{"formula": "ordered MoSSe0.5Te0.5", "sg": "#156", "case": "+1% uniaxial strain along [11-20]", "xc": "HSE06", "calculated bandgap energy [eV]": 0.68}
{"formula": "ordered Sn0.75Si0.25O2", "sg": "#65", "xc": "LDA", "remark": "doubtful: it includes the strain energy of another functional's geometry", "formation energy per atom [eV atom⁻¹]": -2.20}
{"formula": "iron distannide (FeSn2)", "sg": "#69", "case": "-2% uniaxial strain along [001]", "xc": "PBEsol", "atomic volume [Å³/atom]": 17.9, "expt.": "unstrained FeSn2 (I4/mcm): volume 18.92 Å³/atom (295 K, diffraction)"}
{"formula": "ordered TaReSe0.5Te3.5", "sg": "#156", "xc": "LDA", "mean density of states in a window of roughly ±0.4 eV centred on E_F [states/eV per atom]": 0.703}
{"formula": "ZrAlB4", "sg": "#47", "case": "+1% biaxial strain in the (001) plane", "xc": "PET-MAD-S 1.6 (machine-learned potential)", "lowest ω_opt(Γ) (< 0 if imaginary) [cm-1]": 135.1}
{"formula": "tungsten(IV) oxide (WO2)", "sg": "#14", "xc": "PBE", "lowest ω_opt(Γ) (< 0 if imaginary) [cm-1]": 71.79}
{"formula": "Ge2Bi2SeTe4", "sg": "#8", "xc": "PBEsol", "mass density [g/cc]": 6.979, "mean nearest-neighbor separation [angstrom]": 2.819, "lattice constant a [angstrom]": 13.36, "unit cell dimension b [angstrom]": 6.055, "cell length c [angstrom]": 9.512, "β (conventional cell) [°]": 134.6}
{"formula": "rock-salt TiN", "sg": "Fm-3m", "xc": "PBEsol", "mass density [g/cc]": 5.506, "mean nearest-neighbor separation [angstrom]": 2.105, "lattice constant a [angstrom]": 4.210, "Ti-site bond length averaged over the 6 nearest neighbours [angstrom]": 2.105, "expt.": "density 5.43 g/cm³ (theoretical density), a = 4.22 Å"}
{"formula": "NbMnSi", "sg": "P-62m", "xc": "r2SCAN+rVV10", "remark": "doubtful: it includes the strain energy of another functional's geometry", "formation energy per atom [eV atom⁻¹]": -0.52}
{"formula": "Li8HfO6", "sg": "#148", "case": "+1% biaxial strain in the (0001) plane", "xc": "PBE", "hole effective mass (harmonic mean over directions) [m₀]": 1.248, "energy relative to the unstrained structure [meV/atom]": 0.889, "average of the two in-plane principal stresses (tension taken as positive) [GPa]": 1.969}
{"formula": "Ba2SrSn3O9", "sg": "#123", "xc": "PBE", "lowest ω_opt(Γ) (< 0 if imaginary) [cm-1]": 45.33}
{"formula": "ordered In0.5Ga0.5P", "sg": "#156", "case": "-1.5% biaxial strain in the (0001) plane", "xc": "PBEsol", "calculated bandgap energy [eV]": 0.80, "expt.": "In0.5Ga0.5P (phase not stated): band gap 1.83 eV (p-type)"}